DFT results

| Formula | Symmetry | System | observed | Theory | Remark | Result |
|---|---|---|---|---|---|---|
| Ba$_{2}$CaHg$_{2}$ | #139 | - | - | r2SCAN | - | calculated E$_{g}$ 0.00 eV |
| dolomite-type MgCd(CO$_{3}$)$_{2}$ | - | - | - | r2SCAN | - | splitting between the top two valence bands at the VBM 0.43 eV; smallest vertical gap to the next band up among states near the conduction band edge 1.19 eV; smallest energy separation to the next band among states near the valence band maximum 0.02 eV |
| PaRe2 | I41/amd | - | - | PBEsol, at 300 K with vibrations | - | vibrationally corrected PBEsol equilibrium volume at 300 K 18.32 A^3/atom |
| florenskyite (TiFeP) | - | - | - | r2SCAN | - | crystal density 5.93 g cm⁻³; energy above the lowest-energy combination of other phases -80 meV per atom; atomisation energy per atom 5.23 eV atom⁻¹; density of states at the Fermi level 0.58 per eV per atom |
| Cs2RbYF6 | P-1 | - | Cs2RbYF6 (Fm-3m): volume 22.29 Å³/atom (diffraction) | r2SCAN | - | volume per atom 22.2 A^3/atom |
| HgAl2S4 | I-4 | - | - | r2SCAN | without LO-TO splitting | highest-frequency Γ mode without LO–TO splitting 453 cm-1 |
| SbPSO$_{7}$ | #1 | - | - | r2SCAN | - | volume per atom 16.2 A^3/atom |
| anti-Ruddlesden–Popper Ca$_{4}$As$_{2}$O | - | - | - | r2SCAN | - | crystal density 3.42 g cm⁻³; energy above the lowest-energy combination of other phases -51 meV per atom; atomisation energy per atom 4.37 eV atom⁻¹ |
| SrC5 | Cmmm | - | - | r2SCAN | - | magnetization M 0.00 μB per atom |
| LiTa2N3 | Immm | - | - | r2SCAN | - | E$_{f}$ -1.30 eV atom⁻¹ |
| ScAuZn$_{2}$ | #216 | - | - | PBEsol | - | crystal density 9.55 g cm⁻³; density of states at the Fermi level 0.41 per eV per atom |
| Zn3Ge5As8 | P-4 | - | - | r2SCAN | - | magnetization M 0.00 μB per atom |
| Sn$_{2}$TeBr$_{2}$ | #166 | - | - | HSE06+D3 | - | calculated E$_{g}$ 1.51 eV |
| chalcopyrite MgSnAs$_{2}$ | #122 | - | - | r2SCAN | - | crystal density 4.40 g cm⁻³; atomisation energy per atom 3.09 eV atom⁻¹ |
| I3 K1 Sc1 | P6_3/mmc | - | - | r2SCAN+rVV10 | - | crystal density 4.07 g cm⁻³; energy above the lowest-energy combination of other phases 48 meV per atom; atomisation energy per atom 3.29 eV atom⁻¹; density of states at the Fermi level 0.42 per eV per atom |
| Na$_{4}$ZrTi$_{4}$O$_{12}$ | #147 | - | - | HSE06 | - | calculated direct gap E$_{g}$^dir 4.88 eV |
| Cd2PI | Pmc21 | - | - | the Wannier-Mott model (on r2SCAN's masses and permittivity) | - | Wannier-Mott exciton radius 24.5 Å; exciton binding energy in the hydrogenic Wannier model 0.047 eV |
| Cl6 Na3 Tb1 | R-3 | - | - | r2SCAN | - | volume per atom 26.9 A^3/atom |
| cubic thallium cadmium fluoride | - | - | - | HSE06 | - | calculated direct gap E$_{g}$^dir 5.52 eV |
| lithium metaborate (LiBO$_{2}$) | #121 | - | - | r2SCAN | - | optical dielectric constant 2.00 |
| LiBaP | #194 | - | - | HSE06 | - | calculated direct gap E$_{g}$^dir 1.69 eV |
| silver cyanide (AgCN) | #160 | - | - | HSE06 | - | calculated E$_{g}$ 4.40 eV |
| ThOBr$_{2}$ | #194 | - | - | r2SCAN | - | crystal density 6.42 g cm⁻³; energy above the lowest-energy combination of other phases -31 meV per atom; atomisation energy per atom 5.71 eV atom⁻¹ |
| tI32-BaGe$_{3}$ | - | - | - | r2SCAN | - | spectral width of the hyperbolic region 0.27 eV; chroma 3; perceptual lightness L* 80; a* 0.00; b* value 3; lowest plasma energy E$_{p}$ over electric-field directions 1.89 eV |
| scheelite lanthanum niobate | - | - | - | r2SCAN | - | frequency shift per unit pressure of the highest Gamma-point phonon 2.13 cm⁻¹ per GPa; −∂ln ω/∂ln V of the highest-frequency phonon at Γ 0.31; pressure coefficient of the highest-frequency Raman mode 2.13 cm⁻¹ per GPa; smallest zone-centre mode Grüneisen parameter γ$_{i}$ (ω > 50 cm⁻¹) -2.18; B (hydrostatic compression) 117 GPa |
| LiMgIn5 | P4/mmm | - | - | r2SCAN | - | E$_{f}$ -0.11 eV atom⁻¹ |
| Ta2WH2 | I4/mmm | - | - | r2SCAN | - | maximum zone-center phonon frequency without the nonanalytic correction 1272 cm-1; wavenumber of the softest optical phonon 124 cm-1; ν(H) with the other atoms fixed 1194 cm-1 |
| LiBa$_{2}$Fe$_{2}$N$_{3}$ | #15 | gap: own, wavelength: 589, thickness: 500 | - | r2SCAN with independent particles and r2SCAN's gap | - | polarization-dependent absorption edge shift 0.09 eV; linear absorption coefficient at a wavelength of 589 nm 23.91 per μm; maximum theoretical power conversion efficiency (PCE) of a solar absorber layer 500 nm thick 21.4 %; ε$_{∞}$ (IPA) 10.21 |
| P2-sodium cobalt oxide | #194 | temperature: 300 | NaCoO2 (R-3m): thermal conductivity 37 W/(m K) (in the basal plane, 300 K) | Boltzmann equation in PET-MAD (on a structure that the potential relaxed and DFT didn't) | - | average lattice thermal conductivity at 300 K from the Boltzmann transport equation with a machine-learned potential 37.50 W/m-K; BTE-calculated κ$_{latt}$ in the direction of easiest heat flow at 300 K (ML interatomic potential) 51.10 W/m-K; lattice thermal conductivity along the least conductive direction at 300 K (BTE, machine-learned potential) 10.5 W/m-K; MLIP-based Boltzmann-transport lattice thermal conductivity anisotropy (highest/lowest direction) at 300 K 4.86; isotropic average of κ$_{l}$ at 300 K in the absence of isotopic disorder (MLFF-based Boltzmann transport calculation) 37.60 W/m-K; mean frequency-normalised phonon linewidth at 300 K from MLIP-based Boltzmann transport 0.8 % |
| YSc$_{2}$OsC$_{4}$ | #71 | - | - | BEEF-vdW | - | crystal density 6.93 g cm⁻³; density of states at the Fermi level 0.32 per eV per atom |
| Li$_{3}$Pd$_{2}$Bi$_{2}$ | #160 | - | - | r2SCAN | - | optical transmission window width above the lowest-energy plasmon 0.00 eV; spectral width of the hyperbolic region 0.00 eV; chroma 54; perceptual lightness L* 80; a* 12; b* value 53 |
| CsKTeSe$_{2}$ | #36 | - | - | r2SCAN | - | magnetization M 0.00 μB per atom |